Computed values

CdAcLa2 (P4/mmm) | r2SCAN+rVV10 | enthalpy of formation: -0.12 eV/atom
CsBC5 (Amm2) | r²SCAN | net spin moment: 0.00 Bohr magnetons per atom
KPtAs (P213) | r²SCAN | volume per atom: 24.9 Å3/atom
Re2MoSi (Fm-3m) | r²SCAN | net spin moment: 0.00 Bohr magnetons per atom
Cu3K3P2 (Cmcm) | r2SCAN+rVV10 | volume per atom: 23.0 Å3/atom; vs measured: Cu3K3P2 (R-3m): volume 23.53 Å³/atom (diffraction)
HgMnBr4 (R-3m) | r2SCAN+U+rVV10, averaged at 300 K | ⟨mh*⟩: 2.34 m0
NbTi3CN3 (R3m) | r²SCAN | enthalpy of formation: -1.57 eV/atom
Zr2Nb3 (I4/mmm), wavelength: 633, thickness: 10 | PBE, for the best-conducting or the mean polarisation | lowest plasmon resonance energy (max-conductivity or avg. polarization): 11.97 eV
Y2O2Te (I4/mmm) | HSE06 | calculated smallest valence-to-conduction band separation at the same k-point: 3.03 eV
V2AlCoO8 (Cm) | r²SCAN | high-frequency dielectric constant: 6.72 | lowest optical phonon frequency ω_opt(Γ): 139 cm⁻¹ | maximum zone-center phonon frequency with LO-TO splitting: 1032 cm⁻¹ | lowest polar phonon frequency: 139 cm⁻¹ | zero-frequency birefringence: 2.40
TmHg2Zn (Fm-3m) | r²SCAN | volume per atom: 20.7 Å3/atom
Cs2AgBiCl6 double perovskite (Fm-3m) | r2SCAN+rVV10 | electron DOS mass: 0.98 m0 | effective electron mass mn* in the direction of lowest mass: 0.39 m0 | maximum directional electron effective mass: 0.39 m0 | vertical energy gap from the conduction band edge to the next band up: 1.99 eV | DOS effective mass md* for holes: 1.18 m0 | hole effective mass in the lightest direction: 0.46 m0